{"formula": "Zr₃Pt₂NiGa₃", "sg": "No. 189", "xc": "GGA-PBEsol", "remark": "without LO-TO splitting", "top zone-centre optical mode [cm⁻¹]": 242}
{"formula": "CdSnS2", "sg": "C2/m", "xc": "r²SCAN", "remark": "without LO-TO splitting", "top zone-centre optical mode [cm⁻¹]": 246}
{"formula": "As₃AlN₄", "sg": "No. 160", "xc": "HSE", "average volume per atom [A^3/atom]": 17}
{"formula": "SnS2", "sg": "R-3m", "case": "+4.5% uniaxial strain along [1-100], other dimensions held", "experiment": "unstrained SnS2 (P-3m1): optical gap = 2.29 eV (300 K, piezoreflectance)", "xc": "r2SCAN+rVV10", "calculated VBM–CBM gap [eV]": 1.4}
{"formula": "K₂PtP₂", "sg": "No. 63", "xc": "PET-OMAD-S (machine-learned potential)", "remark": "without LO-TO splitting", "top zone-centre optical mode [cm⁻¹]": 483}
{"formula": "Cd₂Hg₄STe₅", "sg": "No. 156", "case": "+1% uniaxial strain along [1-100]", "xc": "PBE0", "remark": "doubtful", "calculated VBM–CBM gap [eV]": 0.4}
{"formula": "MgCd₃SeTe₃", "sg": "No. 38", "xc": "DFT-LDA", "B_0 [GPa]": 46}
{"formula": "HfMoN", "sg": "No. 129", "xc": "DFT-LDA", "formation enthalpy [eV per atom]": -1.5}
{"formula": "Al₂AsPSe₈", "sg": "No. 5", "xc": "PBE0", "calculated E_g^dir [eV]": 2.247}
{"formula": "IrPtGe", "sg": "No. 216", "xc": "optB86b-vdW", "formation enthalpy [eV per atom]": -0.2}
{"formula": "Ag2CdI4", "sg": "I-42m", "case": "-2.4% biaxial strain in the (100) plane", "xc": "PET-OMat-S (machine-learned potential)", "energy relative to the unstrained structure [meV atom⁻¹]": 2.020, "mean in-plane normal stress in the tension-positive convention [GPa]": -0.334}
{"formula": "SnPbTi₂O₆", "sg": "No. 107", "xc": "GGA-PBEsol", "average volume per atom [A^3/atom]": 13}
{"formula": "Hf₂V₃Pt", "sg": "No. 166", "xc": "PBEsol+DMFT", "maximum dynamically screened moment of a d shell in the paramagnetic state [μB]": 0.246, "maximum instantaneous local moment of a d shell [μB]": 1.916, "ratio of the quasiparticle effective mass to the band mass": 1.257}
{"formula": "Mg₂TiCu", "sg": "No. 139", "case": "on the lattice of Mg2ZrCu", "xc": "HSE", "density of states within about 0.2 eV of the Fermi energy [states/eV per atom]": 0.415}
{"formula": "Mo₄Al₃", "sg": "No. 191", "case": "on the lattice of Nb4Al3", "xc": "GGA-PBEsol", "remark": "doubtful", "electron-phonon resistivity at 300 K [μΩ-cm]": 149}
{"formula": "Zr4Rh4BiSb3", "sg": "P-43m", "xc": "SCAN", "remark": "doubtful: it includes the strain energy of another functional's geometry", "mixing energy relative to ZrRhSb and ZrRhBi in the F4̄3m structure [meV atom⁻¹]": 1.460}